First-principles data

monoclinic ordered ReS1.5Se0.5 in Pm, monoclinic; GGA-PBE; near-Fermi-level density of states (DOS, window half-width ≈ 0.4 eV): 0.297 states/eV per atom
hexagonal Ru3Mo3Ge2Si in P-6, hexagonal; LDA; formation energy per atom: -0.12 eV per atom
trigonal ordered Ge0.2Si0.8C in P3m1, trigonal; optB88-vdW; orientationally averaged effective hole mass (harmonic average): 0.577 m_e
tetragonal Na2CuSbI6 in P4/m, tetragonal; GGA-PBEsol; atomic volume: 35.4 A^3/atom
orthorhombic titanium zirconium tantalum silicide TiZr2TaSi4 in Pmmm, orthorhombic; PET-OMAD-S (machine-learned potential); formation energy per atom: -0.53 eV per atom
orthorhombic AlMnBO4 in Ccc2, orthorhombic; PBE+U; net spin moment: 0.00 Bohr magnetons per atom
hexagonal ruthenium boride Ru2B3 in P6_3/mmc, hexagonal, -1% biaxial strain in the (10-10) plane; PET-MAD-S 1.6 (machine-learned potential); atomic volume: 9.3 A^3/atom [expt.: unstrained Ru2B3 (P63/mmc): volume 9.36 Å³/atom (diffraction)]
trigonal potassium erbium hydride KErH2 in P-3m1, trigonal; GGA-PBEsol (remark: doubtful); atomic volume: 20.0 A^3/atom
hexagonal manganese zinc silicide Mn3Zn9Si in P6_3/mmc, hexagonal; GGA-PBE; cell length a: 7.739 Å; lattice constant c: 7.226 Å
monoclinic ordered Hf0.25Ti0.75C in C2/m, monoclinic; GGA-PBE; calculated VBM–CBM gap: 0.00 eV
tetragonal intermetallic Nb2MoRu9 in P4/mmm, tetragonal; GGA-PBE; near-Fermi-level density of states (DOS, window half-width ≈ 0.4 eV): 1.062 states/eV per atom
orthorhombic ruthenium niobium oxide RuNbO4 in Cmmm, orthorhombic, at 5 GPa; GGA-PBE; near-Fermi-level density of states (DOS, window half-width ≈ 0.2 eV): 0.688 states/eV per atom; spin polarization near the Fermi level: -34.05 %; maximum atom-resolved spin moment: 0.457 Bohr magnetons
tetragonal lead strontium zirconium oxide PbSrZr2O6 in P4mm, tetragonal; LDA; calculated VBM–CBM gap: 2.88 eV
ZrSnSSe3 in P3m1, +1.2% biaxial strain in the (0001) plane; r²SCAN+D3(BJ); atomic volume: 25.6 A^3/atom
ordered PtSe0.5Te0.5, isolated sheet; LDA; near-Fermi-level density of states (DOS, window half-width ≈ 0.2 eV): 0.585 states/eV per atom
tetragonal Ga2Ca3O5Cl2 in I4/mmm, tetragonal; PBE+D3; orientationally averaged effective hole mass (harmonic average): 1.413 m_e